Computed values

PET-OMat-S (machine-learned potential) run on PtNiSi4 (R-3m) finished: shear modulus (Hill average) = 19.83 GPa, Young's modulus (Hill average) = 56.74 GPa, elastic constant C11 = 162.1 GPa, elastic constant C12 = 110.8 GPa, elastic constant C13 = 131.0 GPa, elastic constant C33 = 165.4 GPa
DFT (PBEsol) run on half-Heusler PtSnTh finished: shear modulus (Hill average) = 45.62 GPa, Young's modulus (Hill average) = 121.5 GPa, elastic constant C11 = 200.6 GPa, elastic constant C12 = 80.28 GPa, elastic constant C44 = 37.86 GPa
GFN1-xTB (tight binding) run on rock-salt vanadium mononitride finished: shear modulus (Hill average) = 44.65 GPa, Young's modulus (Hill average) = 122.8 GPa, elastic constant C11 = 215.5 GPa, elastic constant C12 = 137.0 GPa, elastic constant C44 = 48.66 GPa, Poisson's ratio (Hill average) = 0.375; vs lab value: shear modulus = 159 GPa (isotropic average), Young's modulus = 357 GPa (NaCl type); VN (Fm-3m): C44 = 133 GPa (film, line-focus acoustic microscopy), Poisson's ratio = 0.256 (film, VRH average of measured elastic constants); VN (cubic, Fm-3m): C11 = 530 GPa (epitaxial single-crystal film on MgO(001), 1.2 um thick, SAW velocity directional variation), C12 = 121 GPa (epitaxial single-crystal film on MgO(001), 1.2 um thick, SAW velocity directional variation)
MACE-MPA-0 (machine-learned potential) run on Ge₅Si₇ (P3m1, No. 156) finished: shear modulus (Hill average) = 47.84 GPa, Young's modulus (Hill average) = 119.8 GPa, elastic constant C11 = 145.8 GPa, elastic constant C12 = 54.64 GPa, elastic constant C13 = 36.94 GPa, elastic constant C33 = 178.7 GPa
MACE-MPA-0 (machine-learned potential) run on strontium ruthenium iron oxide (Sr₂RuFeO₆) (Fm-3m, No. 225) finished: shear modulus (Hill average) = 72.12 GPa, Young's modulus (Hill average) = 188.6 GPa, elastic constant C11 = 265.4 GPa, elastic constant C12 = 112.6 GPa, elastic constant C44 = 69.41 GPa, Poisson's ratio (Hill average) = 0.308
EAM (force field) run on Fe-Co-Pd compound FeCoPd₂ (Cmmm, No. 65) finished: shear modulus (Hill average) = 58.44 GPa, Young's modulus (Hill average) = 158.8 GPa, Poisson's ratio (Hill average) = 0.358, longitudinal speed of sound in a polycrystal = 5.072 km/s, transverse speed of sound in a polycrystal = 2.384 km/s, elastic Debye temperature = 337.8 K
GFN1-xTB (tight binding) run on wurtzite InN (P63mc) finished: shear modulus (Hill average) = 28.58 GPa, Young's modulus (Hill average) = 76.27 GPa, elastic constant C11 = 118.8 GPa, elastic constant C12 = 56.96 GPa, elastic constant C13 = 52.33 GPa, elastic constant C33 = 130.9 GPa; vs lab value: C12 = 104 GPa (wurtzite, 300 K); InN (P63mc): C11 = 225 GPa (film, grazing-incidence inelastic x-ray scattering), C13 = 108 GPa (film, grazing-incidence inelastic x-ray scattering), C33 = 265 GPa (film, grazing-incidence inelastic x-ray scattering)
DFT-LDA run on ordered CdS₀.₆Se₀.₄ (I-4m2, No. 119) finished: shear modulus (Hill average) = 17.48 GPa, Young's modulus (Hill average) = 47.87 GPa, elastic constant C11 = 90.63 GPa, elastic constant C12 = 38.65 GPa, elastic constant C13 = 54.20 GPa
PET-OMat-S (machine-learned potential) run on rock-salt MnTe (Fm-3m) (remark: not the ground state) finished: shear modulus (Hill average) = 22.75 GPa, Young's modulus (Hill average) = 58.94 GPa, elastic constant C11 = 99.18 GPa, elastic constant C12 = 22.33 GPa, elastic constant C44 = 15.79 GPa, Poisson's ratio (Hill average) = 0.295; vs lab value: MnTe (F-43m): Young's modulus = 34 GPa (film, nanoindentation on the)
GFN1-xTB (tight binding) run on ordered Si₀.₅Ge₀.₅ (Pmma, No. 51) finished: shear modulus (Hill average) = 39.00 GPa, Young's modulus (Hill average) = 100.2 GPa, Poisson's ratio (Hill average) = 0.284, Vickers hardness (empirical estimate) = 5.890 GPa, longitudinal speed of sound in a polycrystal = 5.976 km/s, transverse speed of sound in a polycrystal = 3.283 km/s
DFT (PBEsol) run on cubic perovskite lead zirconium oxide finished: shear modulus (Hill average) = 82.30 GPa, Young's modulus (Hill average) = 212.6 GPa, elastic constant C11 = 327.4 GPa, elastic constant C12 = 91.30 GPa, elastic constant C44 = 64.42 GPa; vs lab value: C11 = 212 GPa (cubic perovskite, single crystal, paraelectric phase, 151 K above Tc, slightly clamped, Brillouin light scattering), C44 = 71.3 GPa (cubic perovskite, single crystal, paraelectric phase, about 151 K above the antiferroelectric transition, Brillouin light scattering)
EAM (force field) run on Zr-Co-Ag compound Zr₄CoAg (I422, No. 97) finished: shear modulus (Hill average) = 14.56 GPa, Young's modulus (Hill average) = 41.92 GPa, elastic constant C11 = 124.7 GPa, elastic constant C12 = 124.1 GPa, elastic constant C13 = 95.01 GPa, elastic constant C33 = 157.2 GPa
PET-MAD-S 1.6 (machine-learned potential) run on ZrHfSiGe (Pm) finished: shear modulus (Hill average) = 76.51 GPa, Young's modulus (Hill average) = 191.6 GPa
PET-OMat-S (machine-learned potential) run on magnesia (MgO) (Fm-3m, No. 225) finished: shear modulus (Hill average) = 116.5 GPa, Young's modulus (Hill average) = 278.6 GPa, Poisson's ratio (Hill average) = 0.196, longitudinal speed of sound in a polycrystal = 9.419 km/s, transverse speed of sound in a polycrystal = 5.793 km/s, elastic Debye temperature = 894.3 K; vs lab value: shear modulus = 130 GPa (periclase, 298 K), Young's modulus = 310 GPa (NaCl type, polycrystal), Poisson's ratio = 0.182 (periclase, 298 K, isotropic average from single crystal, ultrasonic interferometry), longitudinal speed of sound = 9.68 km/s (periclase), transverse speed of sound = 5.963 km/s (polycrystal, 308 K, ultrasonic interferometry), Debye temperature = 946 K (calorimetric, low-temperature limit)
SevenNet-l3i5 (machine-learned potential) run on Au-Pd-In compound Au₂PdIn (P3m1, No. 156) finished: shear modulus (Hill average) = 17.43 GPa, Young's modulus (Hill average) = 49.28 GPa, elastic constant C11 = 94.95 GPa, elastic constant C12 = 79.93 GPa, elastic constant C13 = 100.3 GPa, elastic constant C33 = 198.3 GPa
PET-MAD-S 1.6 (machine-learned potential) run on As₄CSr₂Zr (C2/m, No. 12) finished: shear modulus (Hill average) = 28.47 GPa, Young's modulus (Hill average) = 73.28 GPa
MACE-MPA-0 (machine-learned potential) run on Co-Cu compound Co₅Cu (P-3m1, No. 164) finished: shear modulus (Hill average) = 91.01 GPa, Young's modulus (Hill average) = 235.4 GPa, elastic constant C11 = 343.4 GPa, elastic constant C12 = 132.3 GPa, elastic constant C13 = 98.46 GPa, elastic constant C33 = 364.8 GPa
SevenNet-l3i5 (machine-learned potential) run on Mn-Co-Pd-Ni compound MnCoPd₃Ni₃ (P-4m2, No. 115) finished: shear modulus (Hill average) = 65.68 GPa, Young's modulus (Hill average) = 175.4 GPa, elastic constant C11 = 228.4 GPa, elastic constant C12 = 146.0 GPa, elastic constant C13 = 154.0 GPa, elastic constant C33 = 238.8 GPa
EAM (force field) run on Fe-Pt-Pd compound Fe₂PtPd (Pmmm, No. 47) finished: shear modulus (Hill average) = 57.66 GPa, Young's modulus (Hill average) = 156.9 GPa, Poisson's ratio (Hill average) = 0.360, longitudinal speed of sound in a polycrystal = 4.475 km/s, transverse speed of sound in a polycrystal = 2.091 km/s, elastic Debye temperature = 298.0 K
DFT (PBEsol) run on Al₄AsN₃ (P-43m, No. 215) (remark: doubtful: the k-mesh, or the interpolation on it, may be too coarse) finished: shear modulus (Hill average) = 22.42 GPa, Young's modulus (Hill average) = 63.13 GPa, elastic constant C11 = 136.7 GPa, elastic constant C12 = 102.4 GPa, elastic constant C44 = 26.84 GPa, Poisson's ratio (Hill average) = 0.408
MACE-MPA-0+D3(BJ) (machine-learned potential) run on HfZr3O8 (R-3m) finished: shear modulus (Hill average) = 90.89 GPa, Young's modulus (Hill average) = 242.7 GPa, elastic constant C11 = 363.5 GPa, elastic constant C12 = 156.9 GPa, elastic constant C13 = 215.0 GPa, elastic constant C33 = 306.9 GPa
PET-OMat-S (machine-learned potential) run on cesium nickel iron arsenide (CsNiFeAs₂) (I-4m2, No. 119) finished: shear modulus (Hill average) = 21.60 GPa, Young's modulus (Hill average) = 54.74 GPa, elastic constant C11 = 73.38 GPa, elastic constant C12 = 21.04 GPa, elastic constant C13 = 28.58 GPa, elastic constant C33 = 52.20 GPa
PET-MAD-S 1.6 (machine-learned potential) run on Sc-Y-Zn-In compound ScY₂Zn₈In (Pmm2, No. 25) finished: shear modulus (Hill average) = 38.88 GPa, Young's modulus (Hill average) = 98.95 GPa, Poisson's ratio (Hill average) = 0.273, longitudinal speed of sound in a polycrystal = 4.398 km/s, transverse speed of sound in a polycrystal = 2.459 km/s, elastic Debye temperature = 308.0 K
BLYP run on indium(III) fluoride (InF₃) (Pm-3m, No. 221) finished: shear modulus (Hill average) = 32.83 GPa, Young's modulus (Hill average) = 87.35 GPa, elastic constant C11 = 219.3 GPa, elastic constant C12 = 18.95 GPa, elastic constant C44 = 11.94 GPa